Computed values

- Ta2Re5 (space group C2/m): vdW-DF-cx density of states within about 0.4 eV of the Fermi energy 0.722 states/eV per atom
- Sc4PdCu2Ga(10-10) slab (space group R-3m), 4.0 Å film: DFT (PBEsol) work function φ 3.3 eV
- Ca3NTe (space group R-3m), Br substituting for Te, 1 in 7: PET-MAD-S 1.6 (machine-learned potential) substitutional energy 1.1 eV
- rhombohedral tetraaluminium tricarbide (space group R-3m), substitutional germanium on the carbon site (5-fold site), 1 in 27: PBEsol+D3(BJ) computed maximum bandgap in the neighbourhood of the Fermi energy 0.472 eV, computed highest occupied to lowest unoccupied eigenvalue gap 0.472 eV; vs expt.: undoped Al4C3 (R-3m): band gap 2.3 eV (single crystal, optical absorption)
- GeSi5 (space group R3), neutral vacancy on the germanium sublattice (site 1 of 2), 48-atom cell: r2SCAN meta-GGA total magnetic moment per cell 2 Bohr magnetons, maximum spin magnetic moment on a single atom 0.267 Bohr magnetons
- SrMoF6(110) slab (space group I4/m), 8.7 Å film: HSE06 hybrid DFT maximum spin magnetic moment on a single atom 1.733 Bohr magnetons
- V5Al (space group C2/m), Ti substituting for V (site 2 of 3), 1 in 20: r2SCAN+SOC (remark: doubtful: it includes the strain energy of another functional's geometry) substitutional energy 0.1 eV
- MgYGe (space group I4/mmm), (001) surface, 22.7 Å film: HSEsol density of states within about 0.2 eV of the Fermi energy 0.247 states/eV per atom
- SrMgPd (space group Pnma): PET-MAD-S 1.6 (machine-learned potential) formation energy from the elements -0.6 eV/atom
- Sr8Sb5S (space group I-4), neutral vacancy on the antimony sublattice (site 1 of 2), 28-atom cell: r2SCAN meta-GGA (remark: doubtful: the average over energy may be far from the value at the Fermi level itself, and can even change the other way) density of states within about 0.4 eV of the Fermi energy 0.102 states/eV per atom
- Ag3TeS3(001) slab (space group P21/m), 8.1 Å film: r2SCAN meta-GGA surface energy γ 0.3 J/m^2
- MnP-type platinum monosilicide, substitutional zirconium on the platinum site, 1 in 16: r2SCAN+SOC density of states within about 0.4 eV of the Fermi energy 0.285 states/eV per atom
- Sc3CoIn3Ge2(10-10) slab (space group P-62m), 18.2 Å film: optPBE-vdW (remark: doubtful: it includes the strain energy of another functional's geometry) surface energy γ 0.9 J/m^2
- CuAuSn(110) slab (space group F-43m), 10.7 Å film: optB86b-vdW (remark: doubtful) density of states within about 0.2 eV of the Fermi energy 0.394 states/eV per atom
- La2Lu2Te2SeS (space group P2/m): DFT-LDA (remark: doubtful: it includes the strain energy of another functional's geometry) formation energy referenced to the P2/m phases of La4Te2SeS and Lu4Te2SeS 73.62 meV per atom
- RhZn2Ga (space group P63/mmc), neutral rhodium-on-gallium antisite, 32-atom cell, from the pure elements: PET-OMAD-S (machine-learned potential) ΔEf -0.1 eV